Calculated properties

Crystal & Space group & System & Functional & Remark & Result & measured \\
\hline
BaPbH4 & P-6m2 & - & PET-OMat-S (machine-learned potential) & - & V/N 15 Å^3/atom & - \\
NaCl-type NaI & - & at p = 4 GPa & GGA-PBE & - & V/N 29 Å^3/atom & NaI (Fm-3m) at ambient pressure: volume 33.90 Å³/atom (diffraction) \\
CrTaS$_2$Se$_2$ & P3m1 & -1.5% biaxial strain parallel to (0001) & rev-vdW-DF2 & - & lattice constant a 3.216 angstrom; lattice parameter c 12.43 angstrom; ρ$_{calc}$ 6.787 g cm⁻³; avg. NN distance r$_{NN}$ 2.424 angstrom; shortest Cr nearest-neighbour distance 2.321 angstrom; longest Cr bond length in the first coordination shell 2.444 angstrom & - \\
rutile SnO2 & P42/mnm & - & GGA-PBE & without LO-TO splitting & highest optical phonon frequency at Γ 682 cm-1 & highest zone-centre phonon 773 cm⁻¹ (rutile (cassiterite), Raman) \\
beta-Ge3N4 & P63/m & +1% biaxial strain in the (0001) plane & PET-OMAD-S (machine-learned potential) & - & V/N 13 Å^3/atom & - \\
ZrTi$_6$Co$_3$Pt$_{18}$ & P$\bar{3}$m1 & - & GGA-PBE & - & net magnetization 0.1 μ_B/atom & - \\
CuAu-ordered GaAlN$_2$ & P$\bar{4}$m2 & - & SevenNet-0+D3(BJ) (machine-learned potential) & - & total energy with respect to the Cm structure 5.77 meV per atom & - \\
HfW$_3$O$_8$ & P2/m & - & HSE & - & computed band gap 0.0 eV & - \\
TiMoSe$_2$Te$_2$ & P$\bar{6}$m2 & in the WMoSe$_2$Te$_2$ lattice & PBE+rVV10L & - & density of states within about 0.2 eV of the Fermi energy 0.540 states/eV per atom & - \\
TiNbVN$_3$ & Imm2 & - & SevenNet-l3i5 (machine-learned potential) & - & lowest zone-center optical phonon frequency (negative if imaginary) 124.5 cm-1 & - \\
SrCo$_2$As$_2$ & I4/mmm & +2.25% [001]/[110] shear strain & GGA-PBE & - & computed band gap 0.0 eV & - \\
ScTi3C4 & Cmmm & -3% biaxial strain in the (010) plane & PET-MAD-S 1.6 (machine-learned potential) & - & total energy per atom referenced to zero strain 33.92 meV per atom; mean in-plane normal stress in the tension-positive convention -18.23 GPa & - \\
wurtzite GaAs & - & - & PET-OMat-S (machine-learned potential) & - & Voigt–Reuss–Hill shear modulus 37.88 GPa; E$_{VRH}$ 93.27 GPa; elastic stiffness coefficient c$_{11}$ 112.6 GPa; elastic stiffness coefficient c$_{12}$ 38.26 GPa; elastic stiffness coefficient c$_{13}$ 21.55 GPa; elastic stiffness coefficient c$_{33}$ 132.6 GPa & GaAs (F-43m): shear modulus 48.7 GPa, Young's modulus 116 GPa \\
TaNb$_2$AsO$_{10}$ & Pm & at p = 4 GPa & GGA-PBEsol & - & computed band gap 0.2 eV & - \\
FePt3Si4 & R3 & - & SevenNet-l3i5 (machine-learned potential) & - & elastic stiffness coefficient c$_{11}$ 217.6 GPa; elastic stiffness coefficient c$_{12}$ 197.8 GPa; elastic stiffness coefficient c$_{13}$ 201.1 GPa; elastic stiffness coefficient c$_{33}$ 254.1 GPa; elastic stiffness coefficient c$_{44}$ 18.39 GPa & - \\
CdSnPAs & R3m & -0.8% strain applied along the [0001] axis & GGA-PBEsol & - & V/N 27 Å^3/atom & - \\